derived from HSE06, and from an estimate of Ce³⁺'s light (PBEsol ΔSCF and a learned potential's force constants, scaled to measurement) gives orthorhombic cesium calcium iodide in Pnma a band gap less the estimated energy of Ce³⁺'s emission of 1.89 eV.